Benchmark for C6Cl2N2S4 (P21/c)

Volume
- calculated, r2SCAN+D3(BJ)-ATM: 16.84 Å³/atom
- calculated, r2SCAN+D3(BJ): 16.64 Å³/atom
- calculated, r2SCAN+D4: 16.76 Å³/atom
- calculated, PET-OMat-S+D3(BJ) (machine-learned potential): 16.55 Å³/atom
- calculated, PET-MAD-S 1.6+D3(BJ) (machine-learned potential): 16.46 Å³/atom
- calculated, rVV10: 16.49 Å³/atom
- calculated, HSE06+D3: 17.89 Å³/atom
- experiment: 16.90 Å³/atom (293 K, diffraction)